Calculated properties

When Rb2CaH4 (space group I4/mmm) (compare: mixture) is calculated with DFT (PBEsol), the V0 (PBEsol) is 20.52 Å³ per atom and the PBEsol formation energy is -0.352 eV per atom. Measurements on Rb2CaH4 (I4/mmm) find a volume of 21.43 Å³/atom (diffraction).
We ran DFT (r2SCAN) on CsCu2F7 (space group Cmmm) and found that its ρ is 4.56 g/cm^3, its energy above the convex hull of competing phases is 10 meV per atom and its cohesive energy Ec is 3.44 eV per atom.
When Cs2AgMnTe4 (space group I-4m2) is calculated with r2SCAN+rVV10, the volume per atom is 35.4 Å³ per atom.
We ran r2SCAN+U on NiNbF6 (space group P-1) and found that its ΔEf is -2.90 eV per atom.
We ran r2SCAN+rVV10 on C5H5NBrCl (space group P21/m) and found that its net magnetization is 0.00 μ_B/atom.
We ran DFT (r2SCAN) on ScVFeSi2 (space group C2/m) and found that its ΔEf is -0.50 eV per atom.
We ran hybrid DFT (HSE06) on β-NaFeO2-type LiGaS2 and found that its theoretical minimum vertical gap between the valence and conduction bands is 4.31 eV. As measured, it has an optical gap of 4.02 eV (at 80 K, from a Tauc plot of absorption, on a single crystal).
We ran r2SCAN+rVV10 on SnGe4Te5 (space group P1) and found that its ΔEf is -0.08 eV per atom.
When sulvanite-type Cu3NbTe4 is calculated with hybrid DFT (HSE06), the theoretical minimum vertical gap between the valence and conduction bands is 1.12 eV, the ρ is 5.99 g/cm^3 and the energy above the convex hull of competing phases is 234 meV per atom.
When Li2SrAs2 (space group P2_1/m) is calculated with r2SCAN+rVV10, the ρ is 4.12 g/cm^3, the energy above the convex hull of competing phases is 50 meV per atom, the cohesive energy Ec is 3.21 eV per atom and the DOS at the Fermi level is 0.19 per eV per atom.
We ran HSE06+D3 on NaCl-type AgI and found that its theoretical minimum vertical gap between the valence and conduction bands is 3.69 eV and its ρ is 7.20 g/cm^3. When AgI (P63mc) is measured, the band gap is 2.8 eV. When AgI (phase not stated) is measured, the density is 5.68 g/cm³ (298 K).
When Zr2RuPtBi2 (space group I-42d) is calculated with DFT (r2SCAN), the net magnetization is 0.00 μ_B/atom.
We ran r2SCAN+rVV10 on PdRuF7 (space group P-1) and found that its net magnetization is 0.00 μ_B/atom.
We ran r2SCAN+U on LiAg2FeF6 (space group Fm-3m) and found that its volume per atom is 11.8 Å³ per atom.
When BaAl2Se4 (space group I422) is calculated with DFT (r2SCAN), the volume per atom is 29.2 Å³ per atom.
We ran r2SCAN+rVV10 on RbAuSe3 (space group C2/c) and found that its volume per atom is 29.6 Å³ per atom.
We ran r2SCAN+rVV10 on RbGeBr3 (space group R3m) and found that its ρ is 3.93 g/cm^3, its energy above the convex hull of competing phases is 20 meV per atom and its cohesive energy Ec is 3.04 eV per atom.
We ran r2SCAN+rVV10 on Li2Sr4Mg6N7 (space group P3m1) and found that its ΔEf is -0.81 eV per atom.
When AgCoCl3 (space group R-3c) (compare: mixture) is calculated with BEEF-vdW against the same mixture, the ΔE vs. competing-phase mixture (BEEF-vdW) is 47 meV per atom.
We ran r2SCANh on K6VAsTe3 (space group P6_3mc) and found that its ΔEf is -1.04 eV per atom.
We ran r2SCAN+rVV10 on RbNaHgCl4 (space group P2_1) and found that its ρ is 3.77 g/cm^3, its energy above the convex hull of competing phases is 68 meV per atom and its cohesive energy Ec is 2.73 eV per atom.
When As2S3 (space group P6_3cm) is calculated with hybrid DFT (HSE06), the theoretical band gap is 2.33 eV. Experiment gives As2S3 (amorphous) an optical gap of 2.41 eV (295 K, Tauc plot).
We ran DFT (r2SCAN) on Na2HgF6 (space group P-31m) and found that its volume per atom is 14.1 Å³ per atom.
We ran hybrid DFT (HSE06) on CsRb4F5 (space group R-3m) and found that its theoretical band gap is 7.65 eV.